Computed values

G0W0 with spin-orbit coupling predicts that ilmenite-type CaPbO$_3$ has a calculated band-gap energy of 3.11 eV.
GGA-PBEsol gives Ra$_2$Ba$_4$O (space group C222, No. 21) a D$_{calc}$ of 4.39 g/cc and a DOS(E$_F$) of 1.27 per eV per atom.
r2SCAN meta-GGA gives CaAg$_5$P (space group I4/mmm, No. 139) an intrinsic (phonon-limited) resistivity along the easy transport direction at room temperature of 18.00 μΩ·cm, a ratio of the resistivity along the least conductive direction to that along the most conductive of 7.04, a ρ$_{ph}$(77 K) from Ziman's formula with r2SCAN of 4.46 μΩ·cm, a r2SCAN relative temperature coefficient of the electron-phonon resistivity, d(ln ρ)/dT, at room temperature of 0.355 % per K, a Drude relaxation time at room temperature (r2SCAN) of 16.2 fs and a plasma energy ħω_p (r2SCAN) of 3.47 eV.
r2SCAN meta-GGA gives Sr$_2$Pt$_2$Cd (space group Immm, No. 71) a r2SCAN resistivity of a square wire of width 8 nm at room temperature of 24.6 μΩ·cm.
r2SCAN meta-GGA gives L12 YIn$_3$ an atomic volume of 24.6 A^3/atom. Experimentally, it has a volume of 24.33 Å³/atom (diffraction).
GGA-PBEsol predicts that AgHf$_4$N$_3$ (space group R$\bar{3}$m, No. 166) has a constant-volume pressure rise per kelvin at room temperature from DFT-PBEsol of 4.29 MPa/K.
HSE06 hybrid DFT gives MoTc3Al2B4 (space group Amm2) a magnetization M of 0.03 μ_B/atom.
GGA-PBEsol gives SrAg$_2$ (space group Imma, No. 74) a phonon-limited temperature coefficient of resistivity α (300 K) of 0.34 % per K.
r²SCAN+rVV10 predicts that KNaLuF$_5$ (space group C222$_1$, No. 20) has a lowest zone-centre optical mode frequency of 47 cm^-1 and a maximum zone-center phonon frequency with LO-TO splitting of 490 cm^-1.
r²SCAN+rVV10 predicts that β-MoTe$_2$ has an atomic volume of 26.1 A^3/atom. As measured, MoTe2 (P63/mmc) has a volume of 24.96 Å³/atom (diffraction).
a calculation of effective masses (r²SCAN on HSE06+D3's structure, without spin-orbit coupling) gives GaSe (space group P$\bar{3}$m1, No. 164) a magnitude of the exchange splitting of the valence band edge of 0.00 eV.
r²SCAN, for the best-conducting or the mean polarisation gives BaLuPd$_2$P$_2$ (space group P6$_3$/mmc, No. 194) (remark: above a zero of ε1 at 1.49 eV that is too damped to count) an energy of the first plasmon for the polarisation of highest conductivity or averaged over polarisations of 12.94 eV.
r2SCAN meta-GGA predicts that CaTi$_2$N$_2$ (space group I4/mmm, No. 139) has a magnetization M of 0.00 μ_B/atom.
HSE06 hybrid DFT gives PdSiS (space group Pca2$_1$, No. 29) a calculated lowest direct bandgap of 1.32 eV.
GGA-PBE predicts that TcSi (space group Pm$\bar{3}$m, No. 221) has a D$_{calc}$ of 8.00 g/cc, an energy relative to competing phases of 94 meV per atom, an E$_{coh}$ of 6.15 eV/atom and a DOS(E$_F$) of 0.70 per eV per atom. As measured, TcSi (P213) has a density of 7.848 g/cm³ (X-ray).
GGA-PBE gives Sc$_6$ReSb$_2$ (space group P$\bar{6}$2m, No. 189) a D$_{calc}$ of 5.68 g/cc, an energy relative to competing phases of -26 meV per atom, an E$_{coh}$ of 4.82 eV/atom and a DOS(E$_F$) of 0.55 per eV per atom.